Simulation summary

Q: What does GGA-PBEsol give for MoTiN2 (space group I41/amd) (remark: without LO-TO splitting)?
A: The highest-frequency Γ mode without LO–TO splitting is 584 cm⁻¹.

Task: estimate the GGA-PBEsol result for VSi5C6 (space group P3m1) (remark: without LO-TO splitting).
Answer: highest-frequency Γ mode without LO–TO splitting 893 cm⁻¹

Q: What does GGA-PBEsol give for Sc2Ni2Ge (space group Immm) (+3% biaxial strain in the (010) plane) (remark: without LO-TO splitting)?
A: The highest-frequency Γ mode without LO–TO splitting is 276 cm⁻¹.

Task: estimate the GGA-PBEsol result for GaKSe2 (space group I-42d) (remark: without LO-TO splitting).
Answer: highest-frequency Γ mode without LO–TO splitting 253 cm⁻¹

Q: What does GGA-PBEsol give for Ga3AuCa2 (space group Cm) (remark: without LO-TO splitting)?
A: The highest-frequency Γ mode without LO–TO splitting is 213 cm⁻¹.

Q: What does r2SCAN+D3(BJ) give for ScCuS2 (space group P-421m) (remark: without LO-TO splitting)?
A: The highest-frequency Γ mode without LO–TO splitting is 376 cm⁻¹.

Task: estimate the rVV10 result for rock salt CdS (space group Fm-3m) ((110) in-plane biaxial strain of -0.5%) (remark: without LO-TO splitting).
Answer: highest-frequency Γ mode without LO–TO splitting 134 cm⁻¹
Experimentally, CdS (F-43m) has a highest zone-centre phonon of 246 cm⁻¹ (film, 4.1 nm, 100 K, in situ resonant Raman).

Task: estimate the r²SCAN result for L10 FePt (space group P4/mmm) (remark: without LO-TO splitting).
Answer: highest-frequency Γ mode without LO–TO splitting 239 cm⁻¹

Task: estimate the GGA-PBEsol result for ZrNbBi (space group I4/mmm) (remark: without LO-TO splitting).
Answer: highest-frequency Γ mode without LO–TO splitting 217 cm⁻¹

Q: What does GGA-PBEsol give for SnBi2CaO6 (space group R3) (under uniaxial strain of +1% in the [11-20] direction, other dimensions fixed) (remark: without LO-TO splitting)?
A: The highest-frequency Γ mode without LO–TO splitting is 587 cm⁻¹.

Q: What does HSE give for Cr3Si (space group Pm-3n) (-3.6% biaxial strain in the (001) plane, other dimensions held) (remark: without LO-TO splitting)?
A: The highest-frequency Γ mode without LO–TO splitting is 515 cm⁻¹.

Task: estimate the LDA result for CdScAsSe (space group R3m) (remark: without LO-TO splitting).
Answer: highest-frequency Γ mode without LO–TO splitting 280 cm⁻¹

Q: What does PET-OMat-S+D3(BJ) (machine-learned potential) give for AlZnAgTe3 (space group Cm) (remark: without LO-TO splitting)?
A: The highest-frequency Γ mode without LO–TO splitting is 333 cm⁻¹.

Q: What does GFN1-xTB (tight binding) give for Zr3SSe5 (space group P3m1) ((0001) biaxial strain, ε_∥ = +2%, ε_⊥ = 0) (remark: doubtful: it relaxed to a cell whose proportions differ from the given one's by over 8%; without LO-TO splitting)?
A: The highest-frequency Γ mode without LO–TO splitting is 240 cm⁻¹.

Q: What does PET-OMAD-S (machine-learned potential) give for RhMo (space group P4/mmm) (remark: without LO-TO splitting)?
A: The highest-frequency Γ mode without LO–TO splitting is 201 cm⁻¹.

Q: What does HSE06+D3 give for TeS2 (space group R-3m) ((0001) biaxial strain, ε_∥ = -3%, ε_⊥ = 0) (remark: without LO-TO splitting)?
A: The highest-frequency Γ mode without LO–TO splitting is 333 cm⁻¹.

Q: What does GGA-PBEsol give for Ta2Cr2C3 (space group C2/m) ((010) in-plane biaxial strain of +3%) (remark: without LO-TO splitting)?
A: The highest-frequency Γ mode without LO–TO splitting is 708 cm⁻¹.

Q: What does r²SCAN give for NaHO (space group Cmc21) (remark: without LO-TO splitting)?
A: The highest-frequency Γ mode without LO–TO splitting is 3667 cm⁻¹.

Q: What does WC give for Al2ScN3 (space group I-4m2) (remark: without LO-TO splitting)?
A: The highest-frequency Γ mode without LO–TO splitting is 748 cm⁻¹.

Q: What does HSE give for Al2Ga2BN5 (space group Imm2) (remark: without LO-TO splitting)?
A: The highest-frequency Γ mode without LO–TO splitting is 991 cm⁻¹.

Task: estimate the GGA-PBEsol result for ZrRb2ClI3Br2 (space group Cm) (uniaxial strain ∥ [001]: +3%) (remark: without LO-TO splitting).
Answer: highest-frequency Γ mode without LO–TO splitting 295 cm⁻¹

Task: estimate the HSE06+D3(BJ) result for Ca2AsPS6 (space group R3) (remark: without LO-TO splitting).
Answer: highest-frequency Γ mode without LO–TO splitting 594 cm⁻¹

Task: estimate the GGA-PBEsol result for SnRhTiLi (space group F-43m) (remark: without LO-TO splitting).
Answer: highest-frequency Γ mode without LO–TO splitting 416 cm⁻¹

Q: What does GGA-PBEsol give for Al2PtZr6 (space group P-62m) (remark: without LO-TO splitting)?
A: The highest-frequency Γ mode without LO–TO splitting is 311 cm⁻¹.